First-principles data

- La$_{3}$CuSiS$_{7}$ (P6$_{3}$), point defect Te$_\text{S}$ (site 2 of 3), 1 in 14: r2SCAN length of lattice vector a 10.42 Å, lattice parameter c 5.947 Å, average distance from the dopant site to its nearest neighbor 2.505 Å, change in cell volume per atom 3.173 %
- fergusonite gadolinium niobate, point defect Cu$_\text{Nb}$, 1 in 4: PBEsol length of lattice vector a 6.940 Å, length of lattice vector b 11.01 Å, lattice parameter c 5.033 Å, mean dopant–neighbour distance over the 4 closest atoms 1.867 Å, change in cell volume per atom -1.411 %
- ruthenium diboride (Pmmn), point defect Al$_\text{Ru}$, 1 in 8: r2SCAN length of lattice vector a 2.855 Å, length of lattice vector b 4.643 Å, lattice parameter c 4.045 Å, mean dopant–neighbour distance over the 8 closest atoms 2.224 Å, change in cell volume per atom -0.281 %
- In2Al3Sb5 (I-4m2), Te substituting for Sb (site 2 of 3), 1 in 15: r2SCAN length of lattice vector a 4.474 Å, lattice parameter c 31.87 Å, mean dopant–neighbour distance over the 4 closest atoms 2.850 Å, change in cell volume per atom 0.895 %
- Mg$_{2}$YCu$_{2}$Ge$_{2}$ (R-3m), point defect Sb$_\text{Ge}$, 1 in 8: r2SCAN length of lattice vector a 4.239 Å, lattice parameter c 24.46 Å, mean dopant–neighbour distance over the 3 closest atoms 2.550 Å, change in cell volume per atom 1.767 %
- Ag$_{2}$PbGeS$_{4}$ (Ama2): r2SCAN length of lattice vector a 10.18 Å, length of lattice vector b 10.39 Å, lattice parameter c 6.895 Å
- Mg3HgS4 (Pmn21), Ag substituting for Mg (site 2 of 2), 1 in 12: r2SCAN length of lattice vector a 8.181 Å, length of lattice vector b 6.955 Å, lattice parameter c 6.610 Å, mean dopant–neighbour distance over the 4 closest atoms 2.505 Å, change in cell volume per atom 0.185 %
- W$_{2}$TiMoS$_{8}$ (P3m1), vanadium-for-Mo substitution, 1 in 4: r2SCAN+D3(BJ) length of lattice vector a 3.206 Å, lattice parameter c 24.41 Å, mean dopant–neighbour distance over the 6 closest atoms 2.355 Å, change in cell volume per atom -0.398 %
- NbTiS$_{2}$Se$_{2}$ (C2/m): r2SCAN+rVV10 length of lattice vector a 5.972 Å, length of lattice vector b 3.450 Å, lattice parameter c 11.97 Å, density 4.887 g/cm3, average nearest-neighbor distance ⟨d$_{NN}$⟩ 2.512 Å, mean separation ⟨d⟩ between titanium and its 6 closest neighbors 2.431 Å
- LaSnBi$_{2}$ (C2/m): PBEsol length of lattice vector a 6.927 Å, length of lattice vector b 6.937 Å, lattice parameter c 4.815 Å, density 9.697 g/cm3, average nearest-neighbor distance ⟨d$_{NN}$⟩ 3.433 Å, mean separation ⟨d⟩ between lanthanum and its 12 closest neighbors 3.446 Å
- Ba$_{2}$Sc$_{2}$O$_{5}$ (Pbam), point defect Sr$_\text{Ba}$, 1 in 8: r2SCAN length of lattice vector a 5.949 Å, length of lattice vector b 11.75 Å, lattice parameter c 3.988 Å, mean dopant–neighbour distance over the 8 closest atoms 2.774 Å, change in cell volume per atom -0.997 %
- Ca3Pd2 (R-3): r2SCAN length of lattice vector a 8.920 Å, lattice parameter c 16.89 Å [expt.: a = 8.939, c = 16.9 Å (hR45)]
- LiLuC$_{2}$O$_{6}$ (R-3), point defect Hg$_\text{Li}$, 1 in 4: r2SCAN length of lattice vector a 4.932 Å, lattice parameter c 16.43 Å, mean dopant–neighbour distance over the 6 closest atoms 2.566 Å, change in cell volume per atom 11.49 %
- RbAsO2 (Pbcm): r2SCAN length of lattice vector a 7.418 Å, length of lattice vector b 7.802 Å, lattice parameter c 5.490 Å [expt.: a = 7.297, b = 7.752, c = 5.411 Å (crystal structure determination, on the paper's own axes)]
- SnPtSe$_{4}$ (C2/m): r2SCAN+rVV10 length of lattice vector a 13.41 Å, length of lattice vector b 3.774 Å, lattice parameter c 6.524 Å, density 7.168 g/cm3, average nearest-neighbor distance ⟨d$_{NN}$⟩ 2.555 Å, lattice angle β of the conventional cell 117.9 degrees
- Ba2LaRuO6 (R-3, No. 148), lithium replacing ruthenium (Li(Ru)), 1 in every 4 substituted: r2SCAN (remark: not the ground state) length of lattice vector a 6.095 Å, lattice parameter c 14.65 Å, mean dopant–neighbour distance over the 6 closest atoms 2.119 Å, change in cell volume per atom 0.153 %
- CoAgAl3 (P3m1): r2SCAN length of lattice vector a 4.139 Å, lattice parameter c 5.126 Å
- Ni2InSn (Pmm2), Cu substituting for Ni (site 1 of 4), 1 in 12: r2SCAN length of lattice vector a 4.382 Å, length of lattice vector b 5.226 Å, lattice parameter c 8.955 Å, mean dopant–neighbour distance over the 10 closest atoms 2.638 Å, change in cell volume per atom 0.606 %
- HfZrTaSe$_{6}$ (P3m1), point defect Cl$_\text{Se}$ (site 2 of 6), 1 in 24: r2SCAN+D3(BJ) length of lattice vector a 3.661 Å, lattice parameter c 18.61 Å, mean dopant–neighbour distance over the 3 closest atoms 2.645 Å, change in cell volume per atom -0.674 %
- Hg$_{4}$CdSe$_{4}$Te (Imm2): r2SCAN length of lattice vector a 4.441 Å, length of lattice vector b 4.446 Å, lattice parameter c 31.11 Å, density 7.343 g/cm3, average nearest-neighbor distance ⟨d$_{NN}$⟩ 2.697 Å, mean separation ⟨d⟩ between cadmium and its 4 closest neighbors 2.743 Å
- LuHOSe (P2$_{1}$/m): HSE06 length of lattice vector a 5.616 Å, length of lattice vector b 3.937 Å, lattice parameter c 6.377 Å, density 6.999 g/cm3, average nearest-neighbor distance ⟨d$_{NN}$⟩ 1.752 Å, lattice angle β of the conventional cell 114.2 degrees
- Nb$_{4}$Mo$_{5}$ (I4/mmm): r2SCAN length of lattice vector a 9.656 Å, lattice parameter c 3.199 Å
- ZrBrCl, two-dimensional crystal: PBEsol length of lattice vector a 3.352 Å, length of lattice vector b 6.272 Å, thickness d from the bottommost to the topmost atom 3.744 Å
- Sc$_{2}$S (P6$_{3}$/mmc): r2SCAN length of lattice vector a 3.491 Å, lattice parameter c 11.93 Å, density 3.217 g/cm3, average nearest-neighbor distance ⟨d$_{NN}$⟩ 2.626 Å, minimum nearest-neighbour distance 2.626 Å
- AgCu$_{4}$ (I4/mmm): r2SCAN length of lattice vector a 2.671 Å, lattice parameter c 17.74 Å
- HgZnSeTe (P-4m2), point defect In$_\text{Zn}$ (next to 4 Te), 1 in 8: r2SCAN length of lattice vector a 4.357 Å, lattice parameter c 12.44 Å, mean dopant–neighbour distance over the 4 closest atoms 2.813 Å, change in cell volume per atom 2.548 %
- Pd$_{2}$AgSe$_{4}$ (I4$_{1}$/amd): PBEsol length of lattice vector a 7.534 Å, lattice parameter c 10.62 Å
- Ca4BiTe2Br (I4/mmm), P substituting for Bi, 1 in 5: HSE06 length of lattice vector a 6.298 Å, lattice parameter c 12.88 Å, mean dopant–neighbour distance over the 6 closest atoms 2.931 Å, change in cell volume per atom -1.528 %
- Sc$_{3}$ZrO (Cm): r2SCAN length of lattice vector a 10.32 Å, length of lattice vector b 6.464 Å, lattice parameter c 5.750 Å, density 4.192 g/cm3, average nearest-neighbor distance ⟨d$_{NN}$⟩ 2.313 Å, lattice angle β of the conventional cell 90.04 degrees
- Al$_{2}$B$_{2}$N$_{3}$As (Cm): r2SCAN length of lattice vector a 15.29 Å, length of lattice vector b 2.627 Å, lattice parameter c 4.972 Å, density 3.220 g/cm3, average nearest-neighbor distance ⟨d$_{NN}$⟩ 1.646 Å, lattice angle β of the conventional cell 95.93 degrees
- silicon phosphide (Pnnm): HSE06 length of lattice vector a 5.852 Å, length of lattice vector b 7.869 Å, lattice parameter c 3.540 Å, density 2.406 g/cm3, average nearest-neighbor distance ⟨d$_{NN}$⟩ 2.233 Å, mean separation ⟨d⟩ between phosphorus and its 3 closest neighbors 2.239 Å [expt.: SiP (Cmc21): density = 2.4 g/cm³ (powder)]
- alpha-tin monosulfide: r2SCAN length of lattice vector a 11.38 Å, length of lattice vector b 3.956 Å, lattice parameter c 4.557 Å [expt.: a = 11.2, b = 3.987, c = 4.334 Å (diffraction, on the paper's own axes)]